{"compound": "BC2N", "space_group": "Cm", "method": "HSE06", "theoretical band gap [eV]": 1.97, "experiment": "BC2N (phase not stated): band gap = 2.0 eV"}
{"compound": "Zn27Li4TeO32", "space_group": "P-4", "method": "r2SCAN", "theoretical band gap [eV]": 0.57}
{"compound": "Sr3GeI2", "space_group": "C2/m", "method": "HSE06", "theoretical band gap [eV]": 0.93}
{"compound": "V5MnCoN7", "space_group": "P3m1", "system": "no spin", "method": "r2SCAN", "theoretical band gap [eV]": 0.00}
{"compound": "Nb4WCN4", "space_group": "Amm2", "method": "r2SCAN", "theoretical band gap [eV]": 0.00}
{"compound": "half-Heusler TiIrAs", "space_group": "F-43m", "method": "HSE06", "theoretical band gap [eV]": 1.66}
{"compound": "Al17ZnTiAs19", "space_group": "P1", "method": "HSE06", "theoretical band gap [eV]": 1.85}
{"compound": "Zr2BaSi8N14", "space_group": "P3m1", "method": "r2SCAN", "theoretical band gap [eV]": 2.64}
{"compound": "MoAg2O4", "space_group": "Fd-3m", "method": "DD-r²SCANH with spin-orbit coupling", "theoretical band gap [eV]": 4.18, "experiment": "optical gap = 3.38 eV (the highest of five samples, the lowest being 3.30 eV, at an unstated temperature, by diffuse reflectance, on a powder)"}
{"compound": "CuMg23Cd7GaO32", "space_group": "P1", "method": "r²SCANh", "theoretical band gap [eV]": 1.65}
{"compound": "NdBCS", "space_group": "Cmce", "method": "r2SCAN", "remark": "4f levels left out", "theoretical band gap [eV]": 0.51}
{"compound": "LiCu5Mg3Zn4Al4Se16", "space_group": "P1", "method": "HSE06", "theoretical band gap [eV]": 2.14}
{"compound": "PaLuO4", "space_group": "I4_1/amd", "method": "HSE06", "theoretical band gap [eV]": 4.29}
{"compound": "Sc2La2O5", "space_group": "Imma", "method": "r2SCAN", "theoretical band gap [eV]": 0.00}
{"compound": "Ce2HfO5", "space_group": "C2/c", "method": "r2SCAN", "theoretical band gap [eV]": 0.34}
{"compound": "ThZn8Cu16Ge7S32", "space_group": "P-42m", "method": "r2SCAN", "theoretical band gap [eV]": 0.68}